* TiAs (space group Fm-3m), -1.5% biaxial strain in the (001) plane: optB88-vdW density of electronic states g(E) within roughly 0.2 eV on either side of the Fermi level 0.802 states/eV per atom, average v_F 4.249 10⁵ m/s, ΔE vs. the undeformed cell 7.514 meV atom⁻¹, mean biaxial stress (tension positive) -4.846 GPa
* SnTi2PbS6 (space group P4/mmm, No. 123): MACE-MPA-0 (machine-learned potential) (remark: without LO-TO splitting) maximum zone-center phonon frequency (no LO-TO splitting) 394 1/cm
* Cu4In3AlO8 (space group C2/m), +1.5% biaxial strain in the (001) plane: vdW-DF-cx (remark: doubtful) hole effective mass m_h* harmonically averaged over directions 4.059 m_0
* AlIn5P4As2 (space group P3m1, No. 156), -3% (0001) biaxial strain: DFT-r2SCAN strain along the (0001) plane normal 1.579 %
* HfSnO4 (space group Cmmm, No. 65): PET-OMat-S (machine-learned potential) V/N 12.7 Å^3/atom
* WO3 (space group P4/nmm, No. 129), under uniaxial strain of +1.5% in the [001] direction: DFT-PBEsol average lateral strain -0.260 %
* SrBrI, sheet: revPBE calculated E_g 4.62 eV
* Pb2SiGe3 (space group Cm, No. 8): PET-OMat-S (machine-learned potential) V/N 29.3 Å^3/atom
* GaAlN2 (space group P3m1, No. 156), using the AlInN2 cell parameters: DFT-HSE06 calculated E_g 2.64 eV
* Cr3Fe3GaBi (space group Pm), -4.5% uniaxial strain along [100], other dimensions held: DFT-PBEsol total magnetic moment per atom 0.85 Bohr magnetons per atom
* K2Li4Mn2O5 (space group P21/c): DFT-r2SCAN total magnetic moment per atom 0.00 Bohr magnetons per atom
* GeSiC2 (space group P3m1, No. 156): DFT-PBE electron effective mass m* 0.36 m_0
* Ge6S3Se2Te (space group P4/mmm, No. 123): SevenNet-l3i5 (machine-learned potential) E_form -0.14 eV atom⁻¹
* body-centered cubic Li: MACE-MPA-0 (machine-learned potential) V/N 20.2 Å^3/atom [lab value: volume = 21.05 Å³/atom (20 K, diffraction)]
* Ta2MoC3 (space group I4/mmm): DFT-PBE density of electronic states g(E) within roughly 0.2 eV on either side of the Fermi level 0.378 states/eV per atom
* TiSiO4 (space group Cmmm, No. 65): DFT-PBE lowest optical-branch frequency at the BZ center (negative for an imaginary mode) 25.69 1/cm
* Nb2AsP (space group Imm2, No. 44): DFT-PBE distance from niobium to the furthest atom in its first coordination sphere 2.632 Å
* WN (space group P63/mmc): DFT-PBEsol V/N 10.0 Å^3/atom [lab value: WN (P-6m2): volume = 10.23 Å³/atom (diffraction)]
* Al3PAs2 (space group Cmc21, No. 36), under uniaxial strain of +1.5% in the [010] direction: PET-OMat-S (machine-learned potential) V/N 22.8 Å^3/atom
* In2BeP2S (space group P-6m2, No. 187): DFT-PBE (remark: doubtful: the gap is so narrow that the bands may be inverted) electron effective mass m* 0.36 m_0
* Cr4AlC3 (space group P63/mmc): DFT-PBE total magnetic moment per atom 0.10 Bohr magnetons per atom
* gamma-TiH (space group P42/mmc, No. 131), +2.4% (001) biaxial strain, out-of-plane dimension fixed: WC density of electronic states g(E) within roughly 0.2 eV on either side of the Fermi level 0.594 states/eV per atom, average v_F 2.399 10⁵ m/s, ΔE vs. the undeformed cell 9.739 meV atom⁻¹, mean biaxial stress (tension positive) 6.293 GPa
* beta-NaFeO2-type MgSiN2, +1% (010) biaxial strain: DFT-PBE electron effective mass m* 0.34 m_0
* Co3Mo3Nb2 (space group Amm2, No. 38): DFT-PBE density of electronic states g(E) within roughly 0.2 eV on either side of the Fermi level 1.275 states/eV per atom